Computed values

tetragonal YbHCl in P4/nmm | time-dependent LDA | position of the main maximum of −Im(1/ε) in TD-DFT 18.7 eV
Zn2Sn2SbP3 in Pmm2 | HSE06 | theoretical E$_{gap}$ 0.49 eV
C40 niobium disilicide in P6$_{2}$22 | r²SCAN+rVV10, for the best-conducting or the mean polarisation | ħω_p of the lowest plasmon (most conductive polarisation or polarisation average) 20.66 eV
cubic YbAg$_{5}$ in F-43m | r2SCAN | bulk modulus 82 GPa
tetragonal Sc$_{2}$CuGa in P4/mmm | r2SCAN | formation enthalpy -0.48 eV/atom
tetragonal LuZn$_{2}$Ga$_{2}$ in I4/mmm | r2SCAN | theoretical E$_{gap}$ 0.00 eV
hexagonal barium fluoride in P-62m | r2SCAN | cell volume per atom 17.8 Å³ per atom; vs measured: BaF2 (Fm-3m): volume = 19.86 Å³/atom (diffraction)
tetragonal LuRu$_{2}$Si$_{2}$ in I4/mmm | anisotropic Eliashberg theory in PBEsol | critical temperature within the anisotropic Migdal–Eliashberg formalism 0.0 K